{"formula": "IrCu3N", "sg": "Pm-3m", "xc": "DFT (PBE)", "density of states within about 0.2 eV of the Fermi level [states/eV per atom]": 0.801}
{"formula": "GeSi3O8", "sg": "P-4", "case": "+1% uniaxial strain along [100]", "xc": "DFT (PBEsol)", "mean electron mass [m_e]": 0.60}
{"formula": "intermetallic CoAgAl", "sg": "I4mm", "case": "-0.8% uniaxial strain along [001]", "xc": "rev-vdW-DF2", "mean Fermi velocity [10⁵ m/s]": 4.552, "energy relative to the unstrained cell [meV/atom]": 0.190, "uniaxial stress, positive in tension [GPa]": -0.587}
{"formula": "HInO2", "sg": "Pmn21", "case": "-2.4% biaxial strain in the (001) plane", "expt.": "HInO2 (Pmn21): optical gap 3.7 eV (at an unstated temperature, by diffuse reflectance, on a powder)", "xc": "DFT (PBEsol)", "calculated band gap [eV]": 1.81}
{"formula": "intermetallic TaMo2", "sg": "P-3m1", "xc": "EAM (force field)", "lowest optical phonon at the zone centre (negative if imaginary) [cm⁻¹]": 124.5}
{"formula": "AlGa3N2Sb2", "sg": "Cm", "xc": "WC", "remark": "doubtful: it includes the strain energy of another functional's geometry", "energy of formation [eV/atom]": -0.08}
{"formula": "MnPS3", "sg": "C2/m", "case": "+1.6% biaxial strain in the (001) plane", "expt.": "unstrained MnPS3 (monoclinic layered, antiferromagnetic, C2/m): ordered moment 4.43 μB (for Mn, neutron powder diffraction); unstrained MnPS3 (C2/m): band gap 3.0 eV", "xc": "hybrid DFT (HSE06)", "calculated smallest direct gap [eV]": 2.904, "largest spin moment on one atom [μB]": 4.461}
{"formula": "B4 magnesia", "case": "+1.5% biaxial strain in the (11-20) plane", "expt.": "unstrained MgO (Fm-3m): volume 9.44 Å³/atom (diffraction)", "xc": "MACE-MPA-0 (machine-learned potential)", "volume [Å³/atom]": 12.3}
{"formula": "manganese diiodide", "sg": "C2/m", "xc": "DFT (LDA)", "volume [Å³/atom]": 30.9}
{"formula": "ordered Cd0.75Zn0.25Se", "sg": "P-43m", "xc": "PBEsol+D3(BJ)", "calculated smallest direct gap [eV]": 0.692}
{"formula": "AgNS2", "sg": "Imm2", "xc": "PBE+D3(BJ)", "remark": "doubtful", "density of states within about 0.2 eV of the Fermi level [states/eV per atom]": 0.434}
{"formula": "Pt2Pd2GeSi3", "sg": "Pm", "xc": "PET-OMAD-S (machine-learned potential)", "shear modulus (Hill average) [GPa]": 61.78, "Young's modulus (Hill average) [GPa]": 164.7}
{"formula": "Al3As3N8", "sg": "Pm", "xc": "rev-vdW-DF2", "mean electron mass [m_e]": 0.34}
{"formula": "intermetallic AlCu", "sg": "R-3m", "xc": "DFT (PBE)", "resistivity times mean free path, ρλ (in the basal plane) [10⁻¹⁶ Ω m²]": 6.748, "resistivity times mean free path, ρλ (along c) [10⁻¹⁶ Ω m²]": 9.809}
{"formula": "Hf2ZrSiO8", "sg": "R3m", "xc": "DFT (PBE)", "mean electron mass [m_e]": 1.32}
{"formula": "cubic Laves phase ScCo2", "expt.": "Debye temperature 457 K (MgCu2 type, calorimetric, extrapolated to 0 K)", "xc": "PET-OMat-S (machine-learned potential)", "longitudinal speed of sound in a polycrystal [km/s]": 5.260, "transverse speed of sound in a polycrystal [km/s]": 2.716, "elastic Debye temperature [K]": 379.2}